Computed values

Task: estimate the PET-OMat-S+D3(BJ) (machine-learned potential) result for demicheleite-(Cl) (bismuth sulfochloride) (space group Pnma, no. 62).
Answer: average volume per atom 25.3 Å³/atom
In the lab, it shows a volume of 25.33 Å³/atom (diffraction).

Task: estimate the rev-vdW-DF2 result for trigonal TaWSe3Te (space group P3m1, no. 156).
Answer: average volume per atom 22.5 Å³/atom

Task: estimate the PET-OMat-S (machine-learned potential) result for LaNi2Ge2 (space group I4/mmm).
Answer: average volume per atom 17.5 Å³/atom

Task: estimate the PET-MAD-S 1.6 (machine-learned potential) result for trigonal cesium bismuth bromide (uniaxial strain ε = +3% along [1-100]).
Answer: average volume per atom 40.1 Å³/atom
Measurements on unstrained Cs3Bi2Br9 (P-3m1) find a volume of 38.79 Å³/atom (diffraction).

Q: What does DFT-LDA give for In2GaAlO6 (space group P-6m2) (-1% biaxial strain in the (11-20) plane)?
A: The average volume per atom is 10.9 Å³/atom.

Q: What does MACE-MPA-0 (machine-learned potential) give for monoclinic HfSi3O8 (space group C2, no. 5) (at a pressure of 9 GPa)?
A: The average volume per atom is 9.9 Å³/atom.

Q: What does SevenNet-0 (machine-learned potential) give for orthorhombic HfZrTiN3 (space group Imm2, no. 44)?
A: The average volume per atom is 11.3 Å³/atom.

Q: What does r2SCAN meta-GGA give for tetragonal Hg5Se4Te (space group I-4m2, no. 119) (uniaxial strain ε = -3% along [001])?
A: The average volume per atom is 30.7 Å³/atom.

Q: What does DFT (PBE) give for tetragonal TaNbO5 (space group I4mm, no. 107) (at a pressure of 4 GPa)?
A: The average volume per atom is 18.7 Å³/atom.

Q: What does PBE+D3(BJ) give for tetragonal RbPb2I5 (space group I4/mcm, no. 140) ((110)-plane biaxial strain: +1.5%)?
A: The average volume per atom is 39.9 Å³/atom.

Task: estimate the DFT (PBE) result for hexagonal Ti6ZnSn (space group P-6m2, no. 187).
Answer: average volume per atom 17.3 Å³/atom

Task: estimate the GFN1-xTB (tight binding) result for tetragonal Pb4SSe3 (space group P4/mmm, no. 123) (uniaxial strain ε = -3% along [001]).
Answer: average volume per atom 24.5 Å³/atom

Task: estimate the DFT (PBEsol) result for trigonal MgCd2S2Se (space group P3m1, no. 156) ((11-20)-plane biaxial strain: -1.6%).
Answer: average volume per atom 24.7 Å³/atom

Task: estimate the DFT (PBEsol) result for ThCr2Si2-type LaCo2P2 (ISPIN = 1).
Answer: average volume per atom 15.5 Å³/atom

Task: estimate the PET-OMAD-S (machine-learned potential) result for rhombohedral Cd4ZnO5 (space group R-3m, no. 166) ((0001)-plane biaxial strain: +0.8%).
Answer: average volume per atom 12.4 Å³/atom

Task: estimate the DFT (PBE) result for trigonal copper gallium oxide (CuGaO2) (space group P3m1, no. 156).
Answer: average volume per atom 12.6 Å³/atom
In experiments on CuGaO2 (R-3m), the volume is 11.32 Å³/atom (diffraction).

Q: What does DFT (PBEsol) give for tetragonal Sr2TiNbO6 (space group P4/mmm, no. 123) (at a pressure of 9 GPa)?
A: The average volume per atom is 11.9 Å³/atom.

Task: estimate the DFT (PBEsol) result for tetragonal W3MoO12 (space group P4, no. 75) ((100)-plane biaxial strain: -1.2%).
Answer: average volume per atom 13.2 Å³/atom

Q: What does PET-OMat-S (machine-learned potential) give for hexagonal Nb5P6 (space group P63/mcm, no. 193)?
A: The average volume per atom is 17.2 Å³/atom.

Task: estimate the DFT (PBE) result for trigonal Cr10FeSb6 (space group P-31m, no. 162).
Answer: average volume per atom 17.4 Å³/atom

Q: What does DFT (PBE) give for monoclinic TiSi2O6 (space group C2, no. 5)?
A: The average volume per atom is 15.3 Å³/atom.

Task: estimate the SevenNet-0 (machine-learned potential) result for orthorhombic RuCo3 (space group Cmc21, no. 36).
Answer: average volume per atom 11.6 Å³/atom

Q: What does Stillinger-Weber (force field) give for Zn2SeTe (space group P3m1) (+1.5% biaxial strain in the (11-20) plane)?
A: The average volume per atom is 26.1 Å³/atom.

Q: What does DFT (PBE) give for KBiNb2O6 (space group Fm-3m)?
A: The average volume per atom is 13.3 Å³/atom.